DFT results

| Formula | Symmetry | Theory | Average volume per atom [Å³/atom] | experiment |
|---|---|---|---|---|
| Ba2PdGa5 | Cmcm | r2SCAN | 23.8 | - |
| Y6AsS5 | C2/m | r2SCAN | 21.7 | - |
| Li3CuNb4O12 | P1 | r2SCAN | 10.7 | - |
| Y4TlIn3 | P4/mmm | r2SCAN | 26.6 | - |
| RhPd2Zn3 | P4/mmm | r2SCAN | 13.7 | - |
| Au6Zn6Ga | P6/mmm | r2SCAN | 16.4 | - |
| NpSnF6 | Fm-3m | r2SCAN+U | 23.7 | - |
| LaPd2GaGe | P4/nmm | r2SCAN | 19.5 | - |
| Pb2B5O9Br | Pnn2 | r2SCAN | 12.8 | volume 12.66 Å³/atom (293 K, diffraction) |
| Ag5Al4 | C2/m | r2SCAN | 16.4 | - |
| C11H10BF2IN2 | P-1 | r2SCAN+rVV10 | 10.3 | - |
| TiCo6Ge6 | P6/mmm | r2SCAN | 12.6 | - |
| MgIn6Bi2 | C2/c | r2SCAN+rVV10 | 27.1 | - |
| BaCu4Zn9 | I4/mcm | r2SCAN | 15.5 | - |
| C14H12S6 | C2/c | r2SCAN+rVV10 | 11.8 | - |
| Sr2La6Cu3TiO16 | Cmmm | r2SCAN | 13.6 | - |
| Ba2Cu3CmO6 | P4/mmm | r2SCAN+U | 15.0 | - |
| K3Bi2InS6 | C2/m | r2SCAN+rVV10 | 25.8 | - |
| Y2Rh3Au | R-3m | r2SCAN | 18.2 | - |
| K2NaAcBr6 | P21/c | r2SCAN+rVV10 | 34.6 | - |
| Sr2Pt3AgAl4 | P-4m2 | r2SCAN | 20.2 | - |
| Ca2NpF8 | I4/mmm | r2SCAN+U | 14.9 | - |
| Ag5Os2Cl12 | P-1 | r2SCAN+rVV10 | 24.0 | - |
| YRh4Al3 | R-3m | r2SCAN | 15.0 | - |